Computed values

## ordered Mo0.5W0.5Te2, free-standing 2D crystal
PBEsol results
calculated Eg (direct): 1.182 eV

## Sn4ZnS5 in I4/mmm
BLYP results
mh* (harmonic average over directions): 0.274 m0

## NiCoSi4 in R-3m, #166, under uniaxial strain of -0.8% in the [0001] direction
r²SCAN results
N(E) within ~0.4 eV of EF: 0.186 states/eV per atom

## rutile SnO2, under uniaxial strain of -1% in the [001] direction
PBEsol results
mean atomic volume: 12.2 Å^3/atom
experiment: unstrained SnO2 (P42/mnm): volume 11.92 Å³/atom (diffraction)

## Fe6CoPt in P4/mmm
PBE results
magnetic moment per atom: 2.26 μ_B/atom

## Ti in Fm-3m
WC results
calculated band gap: 0.00 eV
experiment: Ti (P63/mmc): band gap 0 eV (a metal, no gap)

## Al2In3NP4 in R3m, #160
PBE results
calculated band gap: 0.00 eV

## ordered Si0.5Ge0.5 in P-6m2, #187, under uniaxial strain of +1% in the [11-20] direction
PET-OMat-S (machine-learned potential) results
remark: without LO-TO splitting
ω_max(Γ): 447 1/cm
experiment: Si0.5Ge0.5 (diamond-type random alloy, Fd-3m): highest zone-centre phonon 490 cm⁻¹ (film, 300 K, Raman scattering)

## BiSbSeTe2, free-standing 2D crystal
r²SCAN results
remark: doubtful
CBM depth below vacuum: 4.41 eV

## Al2InAs2Sb in Imm2, #44, under uniaxial strain of +1.6% in the [010] direction
PET-OMAD-S (machine-learned potential) results
total energy per atom referenced to zero strain: 1.523 meV atom⁻¹
uniaxial stress σ (positive in tension): 1.202 GPa

## FeCu2Ca3O6 in P4/mmm, #123
PET-OMat-S (machine-learned potential) results
modulus of rigidity (Hill average): 57.54 GPa
Hill-averaged Young's modulus: 147.2 GPa
elastic modulus C11: 243.3 GPa
elastic modulus C12: 115.1 GPa
elastic modulus C13: 40.65 GPa
elastic modulus C33: 165.1 GPa

## Ni3Ca2O5 in Immm, #71
r²SCAN results
maximum atom-resolved spin moment: 1.580 μ_B